Simulation summary

formula & space group & measured & theory & remark & theoretical band gap [eV] \\
\hline
GaAsCl & P-3m1 & - & HSE06 with spin-orbit coupling & - & 1.09 \\
LiSnBr$_{3}$ & R3c & - & r2SCAN+rVV10 & - & 3.28 \\
NaGe$_{2}$H$_{2}$(OH) & P-3m1 & - & an optimally tuned hybrid with spin-orbit coupling & - & 2.65 \\
BaIrP & P213 & - & HSE06 & - & 0.00 \\
monoclinic Br4 I2 K2 Pd1 & C2/m, monoclinic & - & HSE06 & - & 0.83 \\
CdClF & P4/nmm & - & HSE06 & - & 3.57 \\
NaGeNSe & Pca2$_{1}$ & - & r2SCAN+rVV10 & - & 1.68 \\
Pb$_{2}$La$_{2}$O$_{7}$ & Fd-3m & - & DD-r2SCANH with spin-orbit coupling & - & 2.67 \\
LiTm$_{2}$PS$_{2}$ & P-3m1 & - & HSE06 & 4f levels left out & 1.24 \\
Au3AsSe3 & R3c & - & HSE06 & - & 1.56 \\
trisodium phosphate & P2$_{1}$/m & - & r2SCAN & - & 4.56 \\
RaAg & Pm-3m & - & r2SCAN & - & 0.00 \\
Na2BiCuBr6 & R3 & - & HSE06 & - & 3.51 \\
Cu$_{3}$In$_{7}$Sn$_{2}$S$_{16}$ & Pmm2 & - & HSE06 & - & 1.14 \\
Au$_{3}$TaTe$_{4}$ & P-43m & - & HSE06 & - & 1.79 \\
OsSbS & P2$_{1}$/c & band gap = 1.2 eV (thermal gap, from data above 700 K, resistivity vs temperature) & r2SCAN & - & 1.35 \\
RbBaP & F-43m & - & HSE06 & - & 1.62 \\
bismuth antimonate & P2/c & - & HSE06 & - & 2.71 \\
Zn$_{3}$SbBr$_{3}$ & Pmm2 & - & r2SCAN+rVV10 & - & 1.02 \\
PdPt$_{3}$S$_{4}$ & Cmmm & - & HSE06 & - & 1.32 \\
LiZn2 & Fd-3m & - & r2SCAN & - & 0.00 \\
Rb$_{2}$HgSe$_{2}$ & Pbam & - & r2SCAN+rVV10 & - & 2.12 \\
Pd$_{5}$Ga$_{3}$ & Cmmm & - & PBE & - & 0.00 \\
CdAl2Se4 & Fd-3m & CdAl2Se4 (I-4): band gap = 3.08 eV (13 K, optical energy gap) & HSE06 & - & 2.39 \\
La$_{2}$NBrCl$_{2}$ & C2/m & - & r2SCAN & - & 3.67 \\
triclinic niobium trisulfide & - & band gap = 1.0 eV (photoconduction edge) & HSE06 & - & 1.09 \\
PbTiF6 & R-3m & - & HSE06 & - & 6.01 \\
Rb3TeO3F3 & R3 & - & r2SCAN & - & 3.51 \\
molybdenum dichloride dioxide & Fmm2 & - & HSE06 & - & 3.27 \\
K$_{2}$ScReO$_{6}$ & Fm-3m & - & r2SCAN & - & 1.71 \\
molybdenum monoarsenide & I4$_{1}$md & - & r2SCAN+rVV10 & - & 0.00 \\
Ba2LuNbO6 & Fm-3m & - & GW (G0W0@r2SCAN) & - & 4.87 \\